Calculated properties

At the hybrid DFT (HSE06) level, molybdenum carbide (Mo4C3) in R-3m shows an atomic volume of 11.2 Å³ per atom.
Experiment gives unstrained Mn2AlB2 (Cmmm) an ordered moment of 0.71 μB (for Mn, 1.6 K, neutron powder diffraction). At the DFT (PBEsol) level, Mn2AlB2 MAB phase in Cmmm (+2.4% biaxial strain in the (001) plane, other dimensions held) shows a density of electronic states g(E) within roughly 0.2 eV on either side of the Fermi level of 0.561 states/eV per atom, a spin polarization around the Fermi energy of 21.08 %, a highest spin moment of any atom of 0.478 μB, an E_strain of 17.83 meV/atom and a direction-averaged in-plane stress σip (positive for tension) of 12.58 GPa.
According to RS-DDH, C9H9ClO3 in P2_1 (pressure: 0.5 GPa) has a theoretical direct band gap of 5.931 eV.
According to DFT (PBEsol), L12 Pt3Ag (-0.5% [110] uniaxial strain) has a mean magnitude of the group velocity on the Fermi surface of 4.334 10⁵ m/s, an E_strain of 0.231 meV/atom and a tension-positive uniaxial stress of -0.969 GPa.
At the SOGGA level, Mn2Co3Zn in P-3m1 shows a magnetization M of 1.19 μ_B/atom.
According to rev-vdW-DF2, V3SeS in Cmcm has an atomic volume of 15.6 Å³ per atom.
According to WC, calcium hafnium sulfide (Ca6HfS8) in Fm-3m (+3% [111] uniaxial strain) has an average electron effective mass of 0.53 mₑ.
According to DFT (r2SCAN), 1T-VS2 in P-3m1 (-1.5% biaxial strain in the (10-10) plane) has a theoretical band gap Eg of 0.00 eV.
According to PBEsol+DMFT, RuIrCuZn intermetallic in F-43m (same cell size and shape as FeIrCuZn) has a theoretical band gap Eg of 0.00 eV.
At the PBEsol+DMFT level, zirconium chromium aluminum silicide (Zr3CrAl3Si2) in P-62m shows a largest long-lived d-shell local moment in the paramagnetic state of 1.802 μB, a largest unscreened (instantaneous) d-shell local moment of 2.647 μB and a mass enhancement factor of 2.425.
At the WC level, yttrium cobalt copper sulfide (Y4CoCuS2) in Amm2 ((001) in-plane biaxial strain of +3%, no out-of-plane cell relaxation) shows a density of electronic states g(E) within roughly 0.2 eV on either side of the Fermi level of 0.631 states/eV per atom, an E_strain of 24.31 meV/atom and a direction-averaged in-plane stress σip (positive for tension) of 5.808 GPa.
When unstrained NbC (B1, Fm-3m) is measured, the shear modulus is 188 GPa (300 K). When unstrained NbC (Fm-3m) is measured, the Young's modulus is 580 GPa. When unstrained NbC (rock salt, Fm-3m) is measured, the C11 is 620 GPa (single crystal) and the C12 is 200 GPa (single crystal). At the DFT (PBEsol) level, niobium carbide in Fm-3m (same cell size and shape as HfC) shows a density of electronic states g(E) within roughly 0.2 eV on either side of the Fermi level of 0.407 states/eV per atom, a mean magnitude of the group velocity on the Fermi surface of 7.481 10⁵ m/s, a G_VRH of 159.5 GPa, a Hill-averaged Young's modulus of 377.1 GPa, an elastic stiffness c11 of 430.1 GPa and an elastic stiffness c12 of 81.70 GPa.
At the DFT (PBEsol) level, CsLiTlBi intermetallic in R3m shows a formation energy from the elements of -0.36 eV per atom.
At the DFT (PBEsol) level, Ge5Si4C in Imm2 (+1% biaxial strain in the (001) plane) shows a density of electronic states g(E) within roughly 0.2 eV on either side of the Fermi level of 0.130 states/eV per atom, an E_strain of 1.805 meV/atom and a direction-averaged in-plane stress σip (positive for tension) of 1.537 GPa.
At the HISS level, Sr2PtCd3Ga4 intermetallic in P-4m2 shows a density of electronic states g(E) within roughly 0.2 eV on either side of the Fermi level of 0.354 states/eV per atom.
According to optB88-vdW, TiSn3S7Te in P3m1 has a density of electronic states g(E) within roughly 0.4 eV on either side of the Fermi level of 0.293 states/eV per atom.
As measured, CsUF6 (R-3) has a formation enthalpy of -2739 kJ/mol (298.15 K, solution calorimetry). According to DFT (r2SCAN), cesium hexafluorouranate(V) in R-3 has a formation energy from the elements of -3.76 eV per atom.
According to r2SCAN+D3(BJ), HfZrSnS3Se3 in Cm (same cell size and shape as HfZrTiS3Se3) has a strong-absorption edge at α = 10 × 10⁴ cm⁻¹ of 1.678 eV, a 589 nm reflectivity of 36.89 %, a real refractive index (589 nm) of 3.732, a real refractive index (193 nm) of 2.297 and an optical constant k at λ = 193 nm of 2.306.
At the MACE-MPA-0 (machine-learned potential) level, K2ZrTaN6 in Fm-3m shows a compression modulus of 95 GPa.
At the DFT (PBEsol) level, AuSn2Bi in P21/m shows a formation energy from the elements of -0.08 eV per atom.
According to SevenNet-l3i5 (machine-learned potential), GdAgO2 in P63/mmc has a compression modulus of 103 GPa.
According to DFT (PBEsol), lead metastannate in R-3 (same cell size and shape as CaSnO3) has an elastic stiffness c11 of 258.3 GPa, an elastic stiffness c12 of 172.1 GPa, an elastic stiffness c13 of 61.73 GPa, an elastic stiffness c33 of -11.38 GPa and an elastic stiffness c44 of 36.34 GPa.
According to DFT (LDA), LiO2Br in P4_2/ncm (+1.2% (001) biaxial strain) (remark: doubtful: it relaxed to a cell whose proportions differ from the given one's by over 8%) has an atomic volume of 12.4 Å³ per atom.
According to GW (G0W0 from PBEsol), GaAl2PAs2 in Imm2 (-3% biaxial strain in the (100) plane) has a theoretical direct band gap of 2.148 eV.